Simulation summary

Fe3Al (Fm-3m), +2% biaxial strain in the (111) plane by PET-OMat-S (machine-learned potential) → volume 12.1 A^3/atom
BeNaKGeCl₆ (R3, rhombohedral), (0001)-plane biaxial strain: -2% by r2SCAN → volume 27.7 A^3/atom
C11b AlCr₂ (I4/mmm, tetragonal), -1% axial strain in the [100] direction by r2SCAN → volume 12.3 A^3/atom
VInSrBaO₆ (F-43m, cubic) by TM → volume 13.1 A^3/atom
Ba2SrPbS4 (P2/m) by r2SCAN → volume 30.0 A^3/atom
Hf2SnS5Se (P3m1), -1.5% biaxial strain in the (0001) plane by rev-vdW-DF2 → volume 22.3 A^3/atom
CsTlTcFCl5 (P4mm) by PBEsol → volume 25.9 A^3/atom
Al₃Ga₄N₂As₅ (R3m, rhombohedral) by PET-OMAD-S (machine-learned potential) → volume 19.1 A^3/atom
Cu₂Ag₂Ni₃ (C2/m, monoclinic) by EAM (force field) → volume 13.4 A^3/atom
Zr₆HfN₇ (R-3m, rhombohedral), 12 GPa by PBEsol → volume 11.3 A^3/atom
C₁₈H₁₀Se₂ (P2₁/c, monoclinic) by r2SCAN+D4 → volume 10.8 A^3/atom
PbV₃C (Cmcm, orthorhombic), 4 GPa by PET-OMat-S (machine-learned potential) → volume 14.1 A^3/atom
CrRuGa (P3m1) by r2SCAN → volume 13.7 A^3/atom
Hf3FeCu (Fmmm) by r2SCAN (remark: doubtful) → volume 17.7 A^3/atom
Al₄CoRu₅ (P4/mmm, tetragonal) by r2SCAN (remark: doubtful) → volume 13.2 A^3/atom
ordered Hf₀.₅Zr₁.₅MoSi₂ (Amm2, orthorhombic), (001)-plane biaxial strain: +1% by r2SCAN → volume 17.2 A^3/atom
AgScCs₂F₆ (Fm-3m, cubic) by r2SCAN → volume 18.1 A^3/atom
magnesium metasilicate post-perovskite (Cmcm, orthorhombic), 1.5 GPa by rigid-ion Morse (force field) → volume 8.6 A^3/atom [observed: MgSiO3 (Pbca) at ambient pressure: volume 10.42 Å³/atom (diffraction)]
coesite (silicon dioxide), (010)-plane biaxial strain: -0.8% by r2SCAN → volume 11.3 A^3/atom [observed: unstrained SiO2 (C2/c): volume 11.39 Å³/atom (diffraction)]
Zn₄Ru₂Y₃ (C2/m, monoclinic), (001)-plane biaxial strain: +3% by PBEsol → volume 19.2 A^3/atom
SnIrMnHf (F-43m, cubic) by BLYP → volume 17.2 A^3/atom
alpha-MnMoO4-type chromium orthovanadate, 1.5 GPa by r2SCAN → volume 11.6 A^3/atom [observed: CrVO4 (C2/m) at ambient pressure: volume 11.66 Å³/atom (293 K, diffraction)]
LiCo₂Zr₂ (Immm, orthorhombic), -1% axial strain in the [010] direction by PET-OMat-S (machine-learned potential) → volume 15.7 A^3/atom
Ga₅Cu₃Ru (I-4m2, tetragonal), 20 GPa by CHGNet 0.3.0 (machine-learned potential) (remark: doubtful: it relaxed to a cell whose proportions differ from the given one's by over 8%) → volume 14.1 A^3/atom